First-principles data

According to DFT-PBE, Y2O2Se (yttrium oxyselenide) (I4/mmm) has a unit-cell parameter a of 3.838 Å, a unit-cell parameter c of 12.14 Å, a ρ of 5.362 g/cm^3, a mean nearest-neighbour (NN) spacing of 2.443 Å and an average distance d_avg from Se to the 22 nearest atoms of 3.589 Å.
According to DFT-PBE, palladium nickel telluride (PdNiTe4) (C2/m) has a unit-cell parameter a of 12.56 Å, a unit-cell parameter b of 3.976 Å, a unit-cell parameter c of 6.947 Å, a ρ of 7.744 g/cm^3, a mean nearest-neighbour (NN) spacing of 2.622 Å and an interaxial angle β in the conventional cell of 123.4 deg.
At the DFT-PBEsol level, a substitutional Ge impurity at the Si site (Ge_Si) (next to 2 Si, 4 Ti and 3 Zr) in ordered Zr0.5Ti0.5Si (Pmn21) (12.5% Ge-doped) shows a unit-cell parameter a of 3.717 Å, a unit-cell parameter b of 6.710 Å, a unit-cell parameter c of 5.151 Å, a ⟨d_NN⟩ (dopant site, 9-fold coordination) of 2.668 Å and a change in average atomic volume of 0.826 %.
According to DFT-PBEsol, AgBr2Cl3Na4 (Immm) has a unit-cell parameter a of 4.028 Å, a unit-cell parameter b of 5.721 Å, a unit-cell parameter c of 20.04 Å, a ρ of 3.350 g/cm^3, a mean nearest-neighbour (NN) spacing of 2.785 Å and an average distance d_avg from Na to the 6 nearest atoms of 2.869 Å.
According to DFT-PBEsol, magnesium tin arsenide (Mg6SnAs) (Amm2) has a unit-cell parameter a of 5.095 Å, a unit-cell parameter b of 5.978 Å and a unit-cell parameter c of 11.56 Å.
According to DFT-PBE, a substitutional As impurity at the Ge site (As_Ge) in ordered Ge0.25Si0.75 (P3m1) (25% As-doped) has a unit-cell parameter a of 3.904 Å, a unit-cell parameter c of 6.396 Å, a ⟨d_NN⟩ (dopant site, 4-fold coordination) of 2.455 Å and a change in average atomic volume of -0.013 %.
At the DFT-PBE level, NaCl-type tin monosulfide shows a unit-cell parameter a of 5.843 Å, a ρ of 5.021 g/cm^3, a mean nearest-neighbour (NN) spacing of 2.921 Å and an average distance d_avg from Sn to the 6 nearest atoms of 2.921 Å. As measured, SnS (Fm-3m) has a = 5.8 Å (diffraction). As measured, SnS (orthorhombic, Pnma) has a density of 5.08 g/cm³.
According to DFT-PBEsol, As3Ni4Se5 (R3) has a unit-cell parameter a of 8.184 Å and a unit-cell parameter c of 10.07 Å.